Crystal  Symmetry  Case  Theory  Remark  Result  expt.
niobium manganese phosphide NbMnP  Pnma, orthorhombic  -  GGA-PBEsol  -  DOS near EF (about ±0.4 eV) 0.832 states/eV per atom; spin polarization near the Fermi level -39.33 %; maximum site-projected spin moment 1.103 μ_B  ordered moment 1.2 μB (orthorhombic Pnma, for Mn, earlier magnetic structure determination)
Sb2Ti2O7  Fd-3m, cubic  lattice fixed to that of Sb2Sn2O7  RPBE  -  electron effective mass 0.74 m₀  -
hafnium zirconium titanium silicide HfZr2TiSi4  Pm, monoclinic  ε_biax = +1% in the (001) plane  PET-OMat-S (machine-learned potential)  -  average volume per atom 17.1 Å³/atom  -
PdNi intermetallic  Pm-3m, cubic  -  GGA-PBEsol  doubtful: it includes the strain energy of another functional's geometry  formation energy 0.10 eV atom⁻¹  -
Hg2MgSTe2  Imm2, orthorhombic  ε_[100] = -1%, uniaxial  MACE-MPA-0 (machine-learned potential)  without LO-TO splitting  maximum zone-center phonon frequency (no LO-TO splitting) 274 1/cm  -
niobium vanadium nitride Nb2VN3  P-6m2, hexagonal  ε_biax = +1.2% in the (0001) plane  DFT-LDA  -  DOS near EF (about ±0.4 eV) 0.233 states/eV per atom  -
Sm3Mn4Sn4  Immm  -  GGA-PBE  -  a 4.589 Å; b-axis lattice constant 7.359 Å; c-axis lattice parameter 14.80 Å  -
WMoSeTe2S  P3m1, trigonal  ε_biax = +0.5% in the (0001) plane  GW (G0W0 from PBE)  doubtful  calculated energy band gap 0.82 eV  -
cadmium zinc oxide CdZnO2  Cm, monoclinic  ε_biax = +1.5% in the (001) plane  DFT-LDA  -  calculated energy band gap 0.00 eV  -
Cd2ZnTe3  P3m1  -3.6% biaxial strain in the (0001) plane  HSE06@PBE  -  calculated direct band gap 1.232 eV  -
CoPtNi2 intermetallic  P2/m, monoclinic  -  WC  -  DOS near EF (about ±0.2 eV) 1.351 states/eV per atom; Fermi-surface average of vF 2.509 10⁵ m/s; spin polarization near the Fermi level -70.82 %; maximum site-projected spin moment 1.798 μ_B  -
Au3NbSe4  P-43m  -  GGA-PBE  doubtful  εs 9.1  -